DFT results

MoNi<sub>2</sub>Al (P4/mmm), under +3% shear between [110] and [001]
functional: PET-OMat-S (machine-learned potential)
remark: without LO-TO splitting
ω<sub>max</sub>(Γ): 330 1/cm

HfMoGe (Pnma), -1% equibiaxial strain in (010)
functional: PBEsol
N(E) within ~0.4 eV of E<sub>F</sub>: 0.452 states/eV per atom
E<sub>strain</sub>: 2.672 meV atom⁻¹
average in-plane normal stress (+ tensile, − compressive): -2.595 GPa

Li<sub>2</sub>GeTe<sub>3</sub> (Imm2)
functional: TPSS
remark: doubtful: the gap is so narrow that the bands may be crossed or inverted
calculated direct band gap: 0.156 eV

CrGeS<sub>2</sub> (R-3m)
functional: LDA
remark: not the ground state
calculated energy band gap: 0.00 eV

tin(IV) oxide (SnO<sub>2</sub>) (P4<sub>2</sub>/nmc)
functional: vdW-DF-cx
mean atomic volume: 11.8 Å³ per atom
measured: SnO2 (P42/mnm): volume = 11.97 Å³/atom (diffraction)

Sr<sub>2</sub>Y<sub>2</sub>AgAuSe<sub>2</sub>Te<sub>4</sub> (Amm2)
functional: SevenNet-0 (machine-learned potential)
frequency of the highest optical mode at Γ in the computed cell: 141.5 1/cm
SrYAuSeTe<sub>2</sub>–SrYAgSeTe<sub>2</sub> mixing energy (Cmcm endmembers as reference): -1.878 meV atom⁻¹

Co<sub>3</sub>NiSi<sub>8</sub> (Pm-3m), +4.5% equibiaxial strain in (110)
functional: PBEsol
electron-phonon resistivity at 300 K: 16.2 μΩ-cm

ordered Cd<sub>0.5</sub>Hg<sub>0.5</sub>S (R3m), under an applied pressure of 6 GPa
functional: r2SCAN
mean atomic volume: 23.7 Å³ per atom

Mg<sub>2</sub>LaZn<sub>4</sub> (I4/mmm)
functional: vdW-DF3-opt2
N(E) within ~0.2 eV of E<sub>F</sub>: 0.446 states/eV per atom

Y<sub>3</sub>Au<sub>2</sub>Ag (P4/mmm)
functional: HSE06
N(E) within ~0.2 eV of E<sub>F</sub>: 0.502 states/eV per atom

Hf<sub>2</sub>Zr<sub>4</sub>B<sub>3</sub>C (C2)
functional: HSE06
N(E) within ~0.2 eV of E<sub>F</sub>: 0.368 states/eV per atom

ordered In<sub>0.2</sub>Al<sub>0.8</sub>P (R3m), -0.5% equibiaxial strain in (0001)
functional: vdW-DF3-opt2
calculated energy band gap: 1.03 eV